Calculated properties

Within GGA-PBEsol, LaEu3Fe4C4 (space group I4mm, tetragonal) is found to have an enthalpy of formation of -0.25 eV per atom.
hexagonal FeGe (-3% (10-10) biaxial strain) was studied in r²SCAN (remark: without LO-TO splitting), where its highest phonon wavenumber at q = 0 (without LO–TO splitting) equals 332 1/cm. As measured, unstrained FeGe (cubic B20, P213) has a highest zone-centre phonon of 290 cm⁻¹ (single crystal, far-infrared reflectivity).
CsNdO2 (space group R-3m, rhombohedral) (pressurized to 2 GPa) was studied in GGA-PBEsol (remark: doubtful), where its lattice parameter c equals 20.14 Å, its shortest center-to-vertex distance in the O coordination polyhedron equals 2.362 Å, its distance from O to its farthest first-shell neighbor equals 2.362 Å and its volumetric change equals -2.453 %.
CdHg2MgTe4 (space group I-4, tetragonal) was studied in GGA-PBEsol, where its Debye temperature from elastic constants equals 149.0 K.
Al2PAs (space group R-3m, rhombohedral) was studied in HSE, where its density of electronic states g(E) within roughly 0.2 eV on either side of the Fermi level equals 0.229 states/eV per atom.
MgScIrNi (space group F-43m) was studied in GGA-PBEsol, where its C44 equals 79.81 GPa, its Poisson's ratio (Voigt–Reuss–Hill average) equals 0.341, its polycrystalline longitudinal sound velocity equals 4.803 km/s, its isotropic aggregate V_S equals 2.361 km/s and its Debye temperature from elastic constants equals 320.0 K.
Within MS-PBEl, CaSnTe2 (space group P4/mmm, tetragonal) (remark: doubtful: the gap is so narrow that the bands may be inverted) is found to have a m_h* (harmonic average over directions) of 0.037 m_0.
Within HLE17, Fr6O2IBr (space group P-6m2, hexagonal) (remark: doubtful) is found to have a m_h* (harmonic average over directions) of 4.163 m_0.
Within SevenNet-0 (machine-learned potential), LiFe2IO6 (space group R3, rhombohedral) (remark: without LO-TO splitting) is found to have a highest phonon wavenumber at q = 0 (without LO–TO splitting) of 617 1/cm.
Within PET-OMat-S (machine-learned potential), 2H-Ag (-2% (11-20) biaxial strain) is found to have a V/N of 17.6 Å3/atom. In experiments on unstrained Ag (P63/mmc), the volume is 17.81 Å³/atom (diffraction).
3R-MoS2 (space group R3m, rhombohedral) (-1.5% strain applied along the [11-20] axis) was studied in SevenNet-0+D3(BJ) (machine-learned potential), where its E_strain equals 1.881 meV atom⁻¹ and its uniaxial tensile stress (negative in compression) equals -2.377 GPa.
CaY2InO (space group P4/mmm, tetragonal) was studied in r²SCAN, where its intrinsic resistivity at 300 K equals 29.1 μΩ cm.
Within WC, HfCr2SiC4 (space group P3m1) is found to have a V/N of 11.5 Å3/atom.
In2Ga2Al2Sb5As (space group P1, triclinic) was studied in MACE-MPA-0 (machine-learned potential), where its B_0 equals 47 GPa.
Within GGA-PBEsol, BeCd3Te3S (space group Cm) (on the lattice of BeZn3Te3S) is found to have a frequency of the lowest Γ-point optical mode (negative values denote imaginary frequencies) of 14.07 1/cm.
Within SevenNet-0 (machine-learned potential), HfPd5Al (space group P4/mmm) is found to have a Voigt–Reuss–Hill shear modulus of 41.90 GPa, a Young's modulus E in the Hill approximation of 115.6 GPa, a C11 of 200.1 GPa, a C12 of 140.8 GPa, a C13 of 142.2 GPa and a C33 of 194.8 GPa.